Computed values

Sc$_{3}$Ni$_{6}$Zn$_{2}$In (#71) by HSE06 => volume 14.1 Å³ per atom
Ta$_{5}$MoPt$_{2}$ (#115) by r²SCAN => volume 16.9 Å³ per atom
ZrVAg (P4/nmm) by SCAN (remark: doubtful: it includes the strain energy of another functional's geometry) => formation energy -0.02 eV per atom
TlInMo2O8 (P-3m1) by LDA => bulk modulus 54 GPa
PdTaNbS$_{4}$Se$_{2}$ (#8) by SevenNet-l3i5 (machine-learned potential) (remark: doubtful: it includes the strain energy of another functional's geometry) => formation energy -0.77 eV per atom
Ta$_{4}$CN (#119) by MS0 => formation energy -0.54 eV per atom
Ti$_{6}$Al$_{3}$C$_{2}$N (#8), (010)-plane biaxial strain: +1.2% by r²SCAN => lowest optical phonon at the zone centre (negative if imaginary) 163.9 cm⁻¹
Se$_{2}$S (#5) by rVV10 (remark: doubtful: it relaxed to a cell whose proportions differ from the given one's by over 8%) => lowest optical phonon at the zone centre (negative if imaginary) 118.0 cm⁻¹
ordered In$_{0.25}$Al$_{0.75}$N (#156) by HSEsol => theoretical band gap 2.53 eV
ordered CdS$_{0.25}$Se$_{0.75}$ (#31), under 4.5 GPa pressure by HSE06 => longest distance from Cd to its first shell of neighbours 2.600 Å, change in volume -7.041 %
MgAuGa (#216) by PBEsol => volume 19.8 Å³ per atom [experiment: MgAuGa (P-62m): volume = 17.62 Å³/atom (296 K, diffraction)]
2H-SnS$_{2}$ (#164), [0001], [11$\bar{2}$0] shear strain component = +1.2% by DD-r²SCANH => theoretical band gap 2.51 eV [experiment: SnS2 (P-3m1): band gap = 2.28 eV (single crystal, p-type, halogen-free vapor transport, 5% excess sulfur)]
ZrTi5N6 (P4/mmm) by LDA => theoretical band gap 0.00 eV
K2NiF4-type Ba$_{2}$SnO$_{4}$ by SOGGA11-X => theoretical band gap 6.47 eV
SrNiF$_{6}$ (#148) by r²SCAN => volume 13.4 Å³ per atom [experiment: SrNiF6 (R-3m): volume = 12.02 Å³/atom (diffraction)]
ordered BeTe$_{0.5}$Se$_{0.5}$ (#65) by r²SCAN => mean electronic relative permittivity 5.999, long-wavelength refractive index (mean over directions) 2.449
ZrSnSSe$_{3}$ (#8) by r²SCAN0+SOC => theoretical band gap 1.99 eV
Sc$_{2}$SiO$_{5}$ (#36) by r²SCAN => hole mass (harmonic mean over directions) 1.953 m_e, shear modulus (Hill average) 78.02 GPa, Young's modulus (Hill average) 197.7 GPa, Poisson's ratio (Hill average) 0.267, longitudinal speed of sound in a polycrystal 8.272 km/s
BiSb$_{3}$P$_{4}$S$_{4}$ (#1) by LAK => mean electron effective mass 0.35 electron masses
CuAl3As2Se2 (P-4m2), on the lattice of CuAl3As2Te2 by r²SCAN => theoretical band gap 0.77 eV
Sr$_{3}$SSe$_{2}$ (#71) by r²SCAN+D3(BJ)+SOC => volume 29.2 Å³ per atom
Rb$_{3}$TlCl$_{4}$ (#139) by PET-OMat-S (machine-learned potential) => volume 36.7 Å³ per atom
anatase TiO$_{2}$, [100], [001] shear strain component = +3% by r²SCAN (remark: doubtful) => mean lattice thermal conductivity at 300 K 9.241 W/(m K), lattice thermal conductivity along the c axis at 300 K 5.567 W/(m K), mean lattice thermal conductivity at 300 K with a single isotope of each element 9.270 W/(m K) [experiment: TiO2 (I41/amd): thermal conductivity = 4.3 W/(m K) (film, 345 nm, along c, 295 K, time-domain thermoreflectance); TiO2 (anatase, I41/amd): thermal conductivity = 5.7 W/(m K) (300 nm polycrystalline sputtered film, through-thickness, electrical conductivity below 3 S/m, pulsed light heating thermoreflectance)]
chalcopyrite AuInTe$_{2}$ by r²SCAN => formation energy -0.30 eV per atom